First-principles data

Task: estimate the GFN1-xTB (tight binding) result for orthorhombic Ge$_7$Si [Pmm2] (biaxial ε$_∥$ = +1%, (100) plane).
Answer: calculated band gap 0.00 eV

Q: What does HSE06 give for rhombohedral GeS$_2$Sb$_2$Te$_2$ [R3m]?
A: The calculated band gap is 0.97 eV.

Q: What does PBEsol give for Au4In7Bi [Amm2] (+0.8% biaxial strain in the (100) plane)?
A: The calculated band gap is 0.00 eV.

Q: What does PBEsol give for cubic Ba$_2$O$_6$RuTa [Fm$\bar{3}$m] (uniaxial strain ε = +1% along [001])?
A: The calculated band gap is 0.00 eV.

Q: What does LDA give for ReO3-type O$_3$W (uniaxial strain ε = -0.8% along [001])?
A: The calculated band gap is 0.54 eV.
When unstrained O3W (P21/c) is measured, the band gap is 2.7 eV.

Task: estimate the PBEsol result for trigonal CdS$_4$Zn$_3$ [P3m1] (uniaxial strain ε = +1.2% along [1$\bar{1}$00]).
Answer: calculated band gap 1.49 eV
In experiments on Cd0.25Zn0.75S (alloy, P63mc), the band gap is 3.2 eV (film, optical absorption).

Q: What does SCAN give for rhombohedral Sb [R$\bar{3}$m] (uniaxial strain ε = -2.4% along [0001])?
A: The calculated band gap is 0.00 eV.
Experimentally, unstrained Sb (amorphous) has a band gap of 0.1 eV.

Task: estimate the HSE06@PBE result for sellaite (F$_2$Mg) (biaxial ε$_∥$ = +1%, (001) plane).
Answer: calculated band gap 9.03 eV
Measurements on unstrained F2Mg (P42/mnm) find a band gap of 12.0 eV.

Q: What does PBE give for trigonal N$_2$TaV [P3m1] (biaxial ε$_∥$ = -3%, (0001) plane)?
A: The calculated band gap is 0.00 eV.

Task: estimate the PBEsol result for orthorhombic Al$_6$As$_6$GaSb [Imm2].
Answer: calculated band gap 0.88 eV

Task: estimate the PBE+D3(BJ) result for monoclinic MoS$_5$SeW$_2$ [Cm] (uniaxial strain ε = -1% along [010]).
Answer: calculated band gap 0.87 eV

Q: What does LAK give for tetragonal PbSe$_5$Sn$_4$ [I4/mmm] (biaxial ε$_∥$ = -1.6%, (001) plane)?
A: The calculated band gap is 0.29 eV.

Q: What does HSE03 give for a sheet of GeSSe (on the lattice of SnSSe)?
A: The calculated band gap is 0.84 eV.

Q: What does vdW-DF-cx give for trigonal MgSe$_2$Zn [P3m1] (biaxial ε$_∥$ = -0.8%, (0001) plane)?
A: The calculated band gap is 1.77 eV.

Q: What does PBEsol give for Ga3AlAs3P [Pm]?
A: The calculated band gap is 0.85 eV.

Task: estimate the HSEsol result for monoclinic CO$_6$Sn$_2$ [C2].
Answer: calculated band gap 3.05 eV